Calculated properties

Calculations on SrMgPdGe₂ (I-4m2) with PET-MAD-S 1.6 (machine-learned potential) yield a bulk modulus B0 of 66 GPa.

Calculations on Ti₃Se (Cmcm) with PBEsol yield a Debye characteristic temperature from elastic data of 439.7 K.

With PBEsol, we obtain for InAl₂P₃ (I-4m2) a V/N of 22 Å^3/atom.

Calculations on Al3InSe8 (Cm) with PET-OMat-S+D3(BJ) (machine-learned potential) yield a V/N of 23 Å^3/atom.

With r²SCAN0, we obtain for Ti₂Ge₅C₇ (R3m) a calculated Eg^dir of 3.065 eV.

With MACE-MPA-0 (machine-learned potential), we obtain for PdNi₂Al (P4/mmm) a V/N of 13 Å^3/atom.

Calculations on InBPSb (Pmm2) with HSE06 (remark: without LO-TO splitting) yield a highest optical phonon frequency at Γ of 791 cm-1.

With optB88-vdW, we obtain for ScTa2Ru3 (P4/mmm) a calculated energy band gap of 0.0 eV.

Calculations on HfNb (Fd-3m) with PET-OMat-S (machine-learned potential) yield a V/N of 20 Å^3/atom.

Calculations on ordered Cd₀.₂₅Zn₀.₇₅S₀.₅Se₀.₅ (Cmm2) with PBEsol yield a calculated energy band gap of 1.2 eV.

Calculations on Ti₂PtPdGa₂ (P-6m2) (at 12 GPa) with N12 yield a density of states within about 0.2 eV of the Fermi energy of 0.614 states/eV per atom.

Calculations on Al₃PAsSb (C222) (on the lattice of Ga3PAsSb) with rev-vdW-DF2 yield a calculated energy band gap of 0.9 eV.

With PBEsol, we obtain for Fe3GaGe2 (Cmmm) a density of states within about 0.4 eV of the Fermi energy of 0.615 states/eV per atom, an electron spin polarization in an energy window around EF of -54.46 % and a largest local spin magnetic moment μ_spin of 1.560 Bohr magnetons.

With HSE06, we obtain for TiMnPt₂ (I4/mmm) a magnetic moment per atom of 1.2 μB/atom.

Calculations on ordered In₀.₅Al₀.₅As₀.₇₅P₀.₂₅ (Pmm2) with PET-OMat-S (machine-learned potential) yield a V/N of 26 Å^3/atom.

Calculations on NaGaSe₂ (R-3m) with vdW-DF-C09 yield a V/N of 22 Å^3/atom.

With HSE06, we obtain for LuAuOSe (Cmme) a calculated Eg^dir of 1.092 eV.

Calculations on ordered MgNi₂As₀.₅P₁.₅ (Amm2) with v2-sregTM yield a density of states within about 0.2 eV of the Fermi energy of 0.436 states/eV per atom.

With r²SCAN+SOC, we obtain for TaNb3 (Cmcm) a V/N of 18 Å^3/atom.

Calculations on ordered BaTa₀.₅Nb₀.₅O₃ (Fm-3m) with PBEsol yield a V/N of 14 Å^3/atom.

Calculations on GaGeO3 (P-31m) with r²SCAN yield a me* of 0.28 m₀.

Calculations on NiCr (Pmma) with BEEF-vdW yield a V/N of 11 Å^3/atom.

Calculations on 2H-AuAlO₂ with r²SCAN yield a volumetric mass density of 9.550 g/cm3, a nearest-neighbor distance averaged over all atoms of 1.969 Å, an a-axis length of 2.900 Å, a c of 12.22 Å and an average distance from the Al site to its 6 nearest neighbors of 1.921 Å.

Calculations on silver aluminate (AgAlO₂) (I-42d) with PBEsol yield a polycrystalline shear wave velocity of 1.629 km/s and a Debye characteristic temperature from elastic data of 237.5 K.

Calculations on HfRuI₆ (P-31m) (-0.75% biaxial strain in the (0001) plane) with LDA yield a V/N of 33 Å^3/atom.

Calculations on Hg₃SeTe₂ (P3m1) with PBEsol yield a ΔHf of -0.2 eV/atom.

Calculations on HfSnSe₄ (Cmmm) with r²SCAN yield a calculated energy band gap of 0.0 eV.

Calculations on CaMnRhP₂ (I-4m2) (+1% uniaxial strain along [100], other dimensions held) with HSE06 yield a calculated energy band gap of 0.0 eV.

Calculations on rocksalt titanium nitride (Fm-3m) with GFN1-xTB (tight binding) yield a V/N of 9 Å^3/atom. In the lab, TiN (Fm-3m) shows a volume of 9.51 Å³/atom (diffraction).

Calculations on Hf₂TaIr (P4/mmm) with optPBE-vdW (remark: without LO-TO splitting) yield a highest optical phonon frequency at Γ of 165 cm-1.

With HSE06, we obtain for Ga₅AlN₆ (C222) a ΔHf of -0.7 eV/atom.

With SevenNet-0 (machine-learned potential), we obtain for Hf₃FeRh₂ (P4/mmm) (remark: doubtful: it relaxed to a cell whose proportions differ from the given one's by over 8%) a C44 of 31.54 GPa, a VRH Poisson's ratio of 0.432, a polycrystalline longitudinal sound velocity of 3.808 km/s, a polycrystalline shear wave velocity of 1.316 km/s and a Debye characteristic temperature from elastic data of 174.1 K.